First-principles data

ScAlN₂ in Pna2₁; optB86b-vdW; calculated min. direct gap 3.068 eV
WS₂ (tungsten(IV) sulfide) in P6₃/mmc, +1% biaxial strain in the (0001) plane; DFT (PBE); calculated min. direct gap 1.718 eV; vs expt.: WS2 (P63/mmc): smallest direct gap = 1.97 eV (roughly, as the A exciton's energy, at an unstated temperature, by spectroscopic ellipsometry, on exfoliated multilayer flakes)
MgZnO2 in P4/mmm, -0.75% biaxial strain in the (001) plane; GW (G0W0 from PBE); calculated min. direct gap 4.624 eV; vs expt.: MgZnO2 (alloy, P63mc): band gap = 4.5 eV (film)
ZrI₄ (zirconium(IV) iodide) in P4̄3m; GW (G0W0 from PBE); calculated min. direct gap 4.450 eV
FeTeSe in Pmn2₁; B3LYP; calculated min. direct gap 1.930 eV
MgSc2GeO6 in P21/c, at 5 GPa; optB88-vdW; calculated min. direct gap 4.553 eV
InAlO₃ in P6₃/mmc; DFT (PBE); calculated min. direct gap 2.471 eV
Zn₂SSe in R3m; HSE06@PBE; calculated min. direct gap 2.517 eV
BN (boron nitride), two-dimensional (2D) nanosheet, +3% biaxial strain in its plane; hybrid DFT (HSE06); calculated min. direct gap 5.890 eV
HfPtSe₄ in C2/m, -2% biaxial strain in the (100) plane; HSEsol; calculated min. direct gap 1.031 eV
ScGe₂SbSe₅ in P3m1; rVV10; calculated min. direct gap 0.670 eV
HfSiO₄ (hafnium(IV) silicate) in F4̄3m, at 1.5 GPa; HSE06@PBE; calculated min. direct gap 6.439 eV
rutile GeO2 in P42/mnm, +2% uniaxial strain along [001]; DFT (PBEsol); calculated min. direct gap 1.390 eV; vs expt.: unstrained GeO2 (rutile, P42/mnm): band gap = 4.68 eV
AsCl₃ (arsenous chloride) in P2₁2₁2₁, -1% uniaxial strain along [001]; HSE06@PBE; calculated min. direct gap 5.283 eV
Ga2AlAs3 in P3m1; GW (G0W0 from PBE); calculated min. direct gap 1.557 eV
NaSr₂SiI in P4mm; HSEsol; calculated min. direct gap 0.241 eV